When KLaTi2O6 [C2/c] is calculated with r²SCAN shifted to the HSE06 gap, the n∞ is 1.85, the ε∞ is 3.43, the refractive index at 589 nm is 1.89, the birefringence Δn at long wavelengths is 0.067, the birefringence at 589 nm is 0.072 and the νd is 34.
When Ba3Lu2O6 [#139] is calculated with r²SCAN shifted to the HSE06 gap, the n∞ is 1.95, the ε∞ is 3.79, the refractive index at 589 nm is 1.99, the birefringence Δn at long wavelengths is 0.078, the birefringence at 589 nm is 0.088 and the νd is 33.
We ran r²SCAN+rVV10 shifted to the HSE06 gap on ordered InSe0.75S0.25 [#31] and found that its n∞ is 2.67, its ε∞ is 7.12, its refractive index at 589 nm is 3.25, its birefringence Δn at long wavelengths is 0.128, its birefringence at 589 nm is 0.612 and its threshold energy for direct absorption of 1 per micrometer is 1.94 eV.
When C4H10O2SSn [#62] is calculated with r²SCAN+rVV10 shifted to the HSE06 gap, the n∞ is 1.68, the ε∞ is 2.83, the refractive index at 589 nm is 1.71, the birefringence Δn at long wavelengths is 0.043, the birefringence at 589 nm is 0.043 and the νd is 39.
When C26H32N4NiO4P2S4 [P-1] is calculated with r²SCAN+rVV10 shifted to the HSE06 gap, the n∞ is 1.79, the ε∞ is 3.21, the refractive index at 589 nm is 1.84, the birefringence Δn at long wavelengths is 0.198, the birefringence at 589 nm is 0.222 and the νd is 25.
When CsLi2HoI6 [#148] is calculated with r²SCAN+rVV10 shifted to the HSE06 gap, the n∞ is 1.85, the ε∞ is 3.42, the refractive index at 589 nm is 1.90, the birefringence Δn at long wavelengths is 0.015, the birefringence at 589 nm is 0.020 and the νd is 22.
When IrTa(PO4)3 [#1] is calculated with r²SCAN shifted to the HSE06 gap, the n∞ is 1.90, the ε∞ is 3.61, the refractive index at 589 nm is 1.51, the birefringence Δn at long wavelengths is 0.044, the birefringence at 589 nm is 0.198 and the threshold energy for direct absorption of 1 per micrometer is 1.69 eV.
We ran r²SCAN shifted to the HSE06 gap on InAlN2 [Pmc21] and found that its n∞ is 2.26, its ε∞ is 5.09, its refractive index at 589 nm is 2.37, its birefringence Δn at long wavelengths is 0.059, its birefringence at 589 nm is 0.051 and its threshold energy for direct absorption of 1 per micrometer is 2.58 eV.
We ran r²SCAN shifted to the HSE06 gap on RbTlPbF4 [#107] and found that its n∞ is 1.81, its ε∞ is 3.26, its refractive index at 589 nm is 1.86, its birefringence Δn at long wavelengths is 0.003, its birefringence at 589 nm is 0.002 and its νd is 21.
We ran r²SCAN+rVV10 shifted to the HSE06 gap on Cs2SrCaCl6 [Fm-3m] and found that its n∞ is 1.64, its ε∞ is 2.67, its refractive index at 589 nm is 1.65, its νd is 47, its threshold energy for direct absorption of 1 per micrometer is 6.84 eV and its computed energy difference ΔE (absorption onset minus band gap) is 0.22 eV.
When C15H10ClFO2S [#2] is calculated with r²SCAN+rVV10 shifted to the HSE06 gap, the n∞ is 1.90, the ε∞ is 3.61, the refractive index at 589 nm is 2.00, the birefringence Δn at long wavelengths is 0.596, the birefringence at 589 nm is 0.765 and the νd is 10.
We ran r²SCAN+rVV10 shifted to the HSE06 gap on C12H17NO4S [#4] and found that its n∞ is 1.69, its ε∞ is 2.85, its refractive index at 589 nm is 1.71, its birefringence Δn at long wavelengths is 0.126, its birefringence at 589 nm is 0.139 and its νd is 36.
We ran r²SCAN+U shifted to the HSE06 gap on α-calcium chromite and found that its n∞ is 1.99, its ε∞ is 3.94, its refractive index at 589 nm is 2.03, its birefringence Δn at long wavelengths is 0.084, its birefringence at 589 nm is 0.094 and its νd is 34.
When RbGaAl2Cl8 [#148] is calculated with r²SCAN+rVV10 shifted to the HSE06 gap, the n∞ is 1.71, the ε∞ is 2.94, the refractive index at 589 nm is 1.74, the birefringence Δn at long wavelengths is 0.005, the birefringence at 589 nm is 0.005 and the νd is 34.
We ran r²SCAN shifted to the HSE06 gap on Sr3Al2TiO8 [#164] and found that its n∞ is 1.89, its ε∞ is 3.57, its refractive index at 589 nm is 1.93, its birefringence Δn at long wavelengths is 0.038, its birefringence at 589 nm is 0.039 and its νd is 29.
When Sr5Co2F16 [#68] is calculated with r²SCAN+U shifted to the HSE06 gap, the n∞ is 1.50, the ε∞ is 2.26, the refractive index at 589 nm is 1.52, the birefringence Δn at long wavelengths is 0.019, the birefringence at 589 nm is 0.020 and the νd is 48.
We ran r²SCAN shifted to the HSE06 gap on Li2EuGeSe4 [#121] and found that its n∞ is 2.33, its ε∞ is 5.45, its refractive index at 589 nm is 2.50, its birefringence Δn at long wavelengths is 0.036, its birefringence at 589 nm is 0.064 and its threshold energy for direct absorption of 1 per micrometer is 1.90 eV.
When CdPt(PO4)2 [#12] is calculated with r²SCAN shifted to the HSE06 gap, the n∞ is 1.94, the ε∞ is 3.76, the refractive index at 589 nm is 1.99, the birefringence Δn at long wavelengths is 0.089, the birefringence at 589 nm is 0.107 and the νd is 24.
When Rb2TcF7 [#59] is calculated with r²SCAN shifted to the HSE06 gap, the n∞ is 1.53, the ε∞ is 2.33, the refractive index at 589 nm is 1.54, the birefringence Δn at long wavelengths is 0.031, the birefringence at 589 nm is 0.033 and the νd is 48.
As measured, Cu2ZnSnS4 (I-4) has a refractive index of 2.812 (at 619.9 nm, 300 K, spectroscopic ellipsometry) and an electronic permittivity of 7.2 (room-temperature ellipsometry). When Cu2ZnSnS4 (copper zinc tin sulfide) [#82] is calculated with r²SCAN shifted to the HSE06 gap, the n∞ is 2.79, the ε∞ is 7.78, the refractive index at 589 nm is 3.14, the birefringence Δn at long wavelengths is 0.026, the birefringence at 589 nm is 0.094 and the threshold energy for direct absorption of 1 per micrometer is 1.36 eV.
We ran r²SCAN+U shifted to the HSE06 gap on Ba3Mn2NbO9 [#12] and found that its n∞ is 2.60, its ε∞ is 6.78, its refractive index at 589 nm is 2.84, its birefringence Δn at long wavelengths is 0.534, its birefringence at 589 nm is 1.051 and its threshold energy for direct absorption of 1 per micrometer is 1.83 eV.
In experiments on Gd2O3 (Ia-3), the electronic permittivity is 4.41 (square of refractive index). In experiments on Gd2O3 (cubic, Ia-3), the refractive index is 1.96 (single crystal, at 589 nm, 298 K). When hexagonal gadolinia is calculated with r²SCAN shifted to the HSE06 gap, the n∞ is 2.03, the ε∞ is 4.13, the refractive index at 589 nm is 2.07, the birefringence Δn at long wavelengths is 0.038, the birefringence at 589 nm is 0.039 and the νd is 43.
We ran r²SCAN shifted to the HSE06 gap on CsZnPdF6 [#74] and found that its n∞ is 1.72, its ε∞ is 2.95, its refractive index at 589 nm is 1.81, its birefringence Δn at long wavelengths is 0.184, its birefringence at 589 nm is 0.328 and its threshold energy for direct absorption of 1 per micrometer is 2.75 eV.
We ran r²SCAN shifted to the HSE06 gap with spin–orbit coupling on Ag3PoF7 [Cm] and found that its n∞ is 1.80, its ε∞ is 3.25, its refractive index at 589 nm is 1.85, its birefringence Δn at long wavelengths is 0.028, its birefringence at 589 nm is 0.034 and its νd is 22.